brannerite-type MnV2O6 (C2/m): theory against experiment

### Formation energy
| source | value | notes |
|---|---|---|
| expt. | -477.9 kcal/mol, or -2.303 eV/atom | formation enthalpy, 298 K, calorimetry |
| r2SCAN+U+rVV10 | -2.323 eV/atom | calculated |
| r2SCAN+rVV10 | -2.502 eV/atom | calculated |
| r2SCAN+U | -2.333 eV/atom | calculated |
| r²SCAN | -2.46 eV/atom | calculated |
| PBEsol | -2.199 eV/atom | calculated |

### Volume
| source | value | notes |
|---|---|---|
| expt. | 11.39 Å³/atom | diffraction |
| PET-OMat-S (machine-learned potential) | 11.83 Å³/atom | calculated |
| r2SCAN+U | 11.28 Å³/atom | calculated |
| r2SCAN+U+rVV10 | 11.05 Å³/atom | calculated |
| PBEsol | 10.81 Å³/atom | calculated |
| r2SCAN+rVV10 | 10.9 Å³/atom | calculated |
| r²SCAN | 11.15 Å³/atom | calculated |

### Band gap
| source | value | notes |
|---|---|---|
| expt. | 1.31 eV | powder, diffuse reflectance |
| r2SCAN+U | 1.28 eV | calculated |
| PBEsol+DMFT | 1.92 eV | calculated |
| HSE06 | 1.98 eV | calculated |
| G0W0@HSE06 | 2.64 eV | calculated |
| LDA | 0.17 eV | calculated |
| evGW0@r2SCAN | 2.11 eV | calculated |
| GW (G0W0@r2SCAN) | 1.75 eV | calculated |
| r2SCAN50 | 5.45 eV | calculated |
| r2SCAN+rVV10 | 0.80 eV | calculated |
| PBEsol+SOC | 0.37 eV | calculated |
| PBEsol+U | 0.69 eV | calculated |
| r2SCAN+U+rVV10 | 1.07 eV | calculated |
| r²SCAN | 0.96 eV | calculated |

### Direct gap
| source | value | notes |
|---|---|---|
| expt. | 1.44 eV | smallest direct gap, powder, diffuse reflectance |
| r2SCAN+U | 1.44 eV | calculated |
| r²SCAN | 1.04 eV | calculated |
| GW (G0W0@r2SCAN) | 2.05 eV | calculated |
| HSE06 | 2.11 eV | calculated |
| r2SCAN+U+rVV10 | 1.23 eV | calculated |